DFT results

At the PBE+D3(BJ) level, ordered SnS1.75Se0.25 in P3m1 (-1.2% biaxial strain in the (0001) plane) shows a calculated bandgap energy of 0.64 eV.
According to MACE-MPA-0 (machine-learned potential), MoReO6 in P4/mmm (-1% uniaxial strain along [100]) has an E(ε) − E(0) of 2.346 meV/atom and a tension-positive uniaxial stress of -5.471 GPa.
According to DFT-PBEsol, Ga6N5P in Cm (+1.5% uniaxial strain along [010]) has a longest P–X distance (X = first-shell neighbor) of 2.264 Å and an average strain perpendicular to the loading direction of -0.360 %.
According to PET-OMat-S (machine-learned potential), Ga3Ni9C in P4/mmm (+0.75% biaxial strain in the (001) plane) has an E(ε) − E(0) of 0.849 meV/atom and an average in-plane stress (σxx + σyy)/2 (tensile > 0) of 1.588 GPa.
At the MACE-MPA-0 (machine-learned potential) level, L12 ZrIr3 in Pm-3m (remark: without LO-TO splitting) shows a top zone-centre optical mode of 192 cm^-1.
At the PET-OMat-S (machine-learned potential) level, Pt2FeCr in P4/mmm shows a ΔEf of -0.20 eV atom⁻¹.
According to DFT-PBEsol, Ca5OS4 in I4/mmm has a calculated bandgap energy of 2.02 eV.
According to DFT-r2SCAN, ordered NaTa0.5Nb0.5O3 in P4/m (+3% biaxial strain in the (001) plane) (remark: doubtful) has a directional harmonic mean hole mass ⟨1/mh*⟩⁻¹ of 1.667 mₑ.
According to GFN1-xTB (tight binding), corundum-type Ti2O3 (+1% uniaxial strain along [0001]) has a near-Fermi-level density of states (DOS, window half-width ≈ 0.2 eV) of 1.825 states/eV per atom, an E(ε) − E(0) of 0.652 meV/atom and a tension-positive uniaxial stress of 1.430 GPa.
At the RPBE level, Mn2CuAuAs2 in P-4m2 shows a near-Fermi-level density of states (DOS, window half-width ≈ 0.2 eV) of 0.416 states/eV per atom, a spin polarisation near the Fermi level of 4.34 % and a largest single-site spin moment (m_max) of 3.693 μB.
At the PET-MAD-S 1.6 (machine-learned potential) level, ordered InP0.5Sb0.5 in P-4m2 shows a polycrystalline shear modulus in the Voigt-Reuss-Hill approximation of 25.01 GPa, a VRH-averaged elastic modulus E of 64.79 GPa, an elastic constant C11 of 92.02 GPa, an elastic constant C12 of 24.56 GPa, an elastic constant C13 of 41.95 GPa and an elastic constant C33 of 74.31 GPa.
At the DFT-r2SCAN level, wurtzite InSb (+1% biaxial strain in the (11-20) plane) shows a calculated bandgap energy of 0.00 eV. Measurements on unstrained InSb (F-43m) find a band gap of 0.17 eV (298 K, direct).
At the DFT (LDA) level, BiSbTe3 in R3m (remark: doubtful: the gap is so narrow that the bands may be crossed or inverted) shows a calculated bandgap energy of 0.05 eV.
According to DFT-PBEsol, ordered TaAs0.5P0.5 in P-6m2 has an elastic constant C33 of 414.3 GPa, an elastic constant C44 of 204.4 GPa, a directionally averaged bare plasma frequency of 1.972 eV, a basal-plane Drude plasma energy ħω_p of 1.688 eV, an intraband plasma energy for polarisation parallel to the c axis of 2.442 eV and a direction-averaged resistivity scaling figure of merit (ρ0λ) of 55.97 10⁻¹⁶ Ω m².
According to PW91, ordered Na0.75Li0.25I in P-43m has an elastic constant C44 of 0.35 GPa, a Poisson's ratio (Voigt–Reuss–Hill average) of 0.475, a longitudinal wave speed cL in a polycrystal of 2.075 km/s, a S-wave velocity of the polycrystalline material of 0.450 km/s and a θD^el of 43.76 K.
According to DFT-PBEsol, Cu3Co in P4/mmm has an a-axis lattice constant of 2.473 Å, a c of 7.314 Å, a volumetric mass density of 9.262 g/cm³ and a mean nearest-neighbour (NN) spacing of 2.473 Å.
At the DFT (LDA) level, Ga3P2As in Cm shows a calculated min. direct gap of 0.972 eV.
According to DFT-r2SCAN, ordered Si1.25Ge1.75N4 in P1 has a cell volume per atom of 11.5 A^3/atom.
According to DFT-r2SCAN, ZnCs4PAs in R3m has an effective mass of electrons of 0.30 mₑ.
At the DFT (LDA) level, fluorite-type PbF2 shows a calculated bandgap energy of 4.26 eV. Experimentally, it has a band gap of 5.0 eV (CaF2 type, approximate).
At the DFT-r2SCAN level, Ga2AlInAsBi3 in Cm (+2% uniaxial strain along [010], other dimensions held) (remark: doubtful) shows a near-Fermi-level density of states (DOS, window half-width ≈ 0.2 eV) of 0.039 states/eV per atom.
At the DFT-PBEsol level, a two-dimensional crystal of V3Se4S2 (on the lattice of Sn3Se4S2) shows a net magnetization of 0.34 μB/atom.
At the DFT-PBE level, a sheet of WMoSe4 (+2% biaxial strain in its plane) shows a min. optical phonon freq. at Γ (imag. as negative) of 95.85 cm^-1.
At the DFT-PBE level, Dy2Fe15Co2C in C2/m shows a ΔEf of -0.04 eV atom⁻¹.
At the rSCAN level, cubic HfSrO3 (at 8 GPa) shows a calculated bandgap energy of 4.42 eV. As measured, HfSrO3 (cubic perovskite, Pm-3m) at ambient pressure has a band gap of 6.1 eV.
According to SevenNet-l3i5 (machine-learned potential), BiTl3F6 in Fm-3m has a min. optical phonon freq. at Γ (imag. as negative) of -96.40 cm^-1.
According to PBEsol+D3(BJ), MgKP in P4/nmm has a cell volume per atom of 23.3 A^3/atom.
According to PW91, BiMnNa in P4/nmm (+1.5% biaxial strain in the (110) plane) has a largest single-site spin moment (m_max) of 4.000 μB. In experiments on unstrained BiMnNa (P4/nmm), the ordered moment is 4.5 μB (powder, for Mn, 16 K, neutron diffraction).
According to PET-OMat-S (machine-learned potential), Ag2LiBN2 in I4/mmm has a ΔEf of 0.14 eV atom⁻¹.
According to DFT-r2SCAN, cubic NbCaO3 (remark: doubtful: it includes the strain energy of another functional's geometry) has a ΔEf of -2.88 eV atom⁻¹.
According to rSCAN, ZrSi5C5Sn in P3m1 has a near-Fermi-level density of states (DOS, window half-width ≈ 0.4 eV) of 0.174 states/eV per atom.
At the MACE-MPA-0 (machine-learned potential) level, ordered Cd0.5Zn0.5S in P3m1 shows a cell volume per atom of 23.2 A^3/atom.